Computed values

At the r2SCAN level, CoPdTe4 in P2/m ((001) in-plane biaxial strain of -2.4%, no out-of-plane cell relaxation) shows a calculated E_g of 0.00 eV.
According to HSE06@PBE, ordered GeS0.125Se0.875 in Cm has a calculated E_g of 1.23 eV.
According to HSE06, Ba2SnTiO6 in Fm-3m (at 3 GPa) has a calculated E_g of 4.75 eV.
At the PW91 level, Sc2YN3 in P-3m1 (remark: doubtful: so small a gap may close between the k-points) shows a calculated E_g of 0.03 eV.
According to HSE06@PBE, ordered Sn0.1Si0.4Ge0.5 in I-4 (-1.6% [001] uniaxial strain) has a calculated E_g of 0.86 eV.
At the HSE06 level, ScIn2GaO6 in R3 (-2.4% [11-20] uniaxial strain) shows a calculated E_g of 4.27 eV.
According to LDA, SrCd4S5 in R-3m (at a pressure of 6 GPa) has a calculated E_g of 0.64 eV.
According to PBE, Hg2AsF in R3m has a calculated E_g of 0.00 eV.
At the PBEsol level, B20 MnGe ((001) biaxial strain, ε = +1.5%) shows a calculated E_g of 0.00 eV. In experiments on unstrained MnGe (P213), the band gap is 0 eV (a metal, no gap).
According to r2SCAN, TiP-type ZrAs in P63/mmc has a calculated E_g of 0.00 eV. Measurements on it find a band gap of 0 eV (metallic, no gap).
At the PBE0 level, wurtzite InN ((0001) biaxial strain, ε = +3%) (remark: doubtful: the step to a band edge, which was taken from another method's bands, may not hold here) shows a calculated E_g of 1.15 eV. When unstrained InN (P63mc) is measured, the band gap is 0.7 eV (photoluminescence).
According to PBE, FeCoAs2 in Pmn21 ((001) biaxial strain, ε = +2.4%) has a calculated E_g of 0.00 eV.
According to LDA (VWN), MgCrPBr in Pmm2 (applied [010]–[001] shear of +4.5%) has a calculated E_g of 0.00 eV.
According to LDA, NbWMo2Se8 in P-6m2 (+1.5% uniaxial strain along [1-100]) has a calculated E_g of 0.00 eV.
At the revPBE level, RuNiAl2 in P4/mmm (-0.5% [100] uniaxial strain) shows a calculated E_g of 0.00 eV.
At the r2SCAN level, AuCuSn2 in R3 shows a calculated E_g of 0.00 eV.